First-principles data

We ran DFT-r2SCAN on rhombohedral BiI3 (R-3) and found that its volume is 46.4 Å³/atom. When it is measured, the volume is 42.23 Å³/atom (diffraction).
We ran DFT-r2SCAN on ZnBe2N2 (P-3m1) and found that its volume is 7.7 Å³/atom.
When tetragonal CuGe2P2 (I-4) is calculated with DFT-PBEsol, the volume is 19.4 Å³/atom.
When hexagonal PtSrH (P63/mmc) is calculated with r2SCAN+rVV10, the volume is 18.6 Å³/atom.
We ran DFT-r2SCAN on orthorhombic SnIrAs (Pmn21) and found that its volume is 19.4 Å³/atom.
We ran DFT-r2SCAN on trigonal Mg4Sb2O9 (P-3c1) and found that its volume is 10.8 Å³/atom.
When orthorhombic C3HSe (Cmcm) is calculated with r2SCAN+D4, the volume is 14.8 Å³/atom.
When trigonal Y2SiI (P-3m1) is calculated with DFT-r2SCAN, the volume is 29.4 Å³/atom.
When cubic AlLuF6 (Fm-3m) is calculated with PBE0, the volume is 15.3 Å³/atom.
When trigonal V2ScCs3O8 (P-3m1) is calculated with DFT-r2SCAN, the volume is 18.1 Å³/atom.
We ran DFT-r2SCAN on rhombohedral ReGdLiH6 (R3m) and found that its volume is 9.7 Å³/atom.
We ran r2SCAN+rVV10 on orthorhombic Be2Pt2IrNd (Pmma) and found that its volume is 15.0 Å³/atom.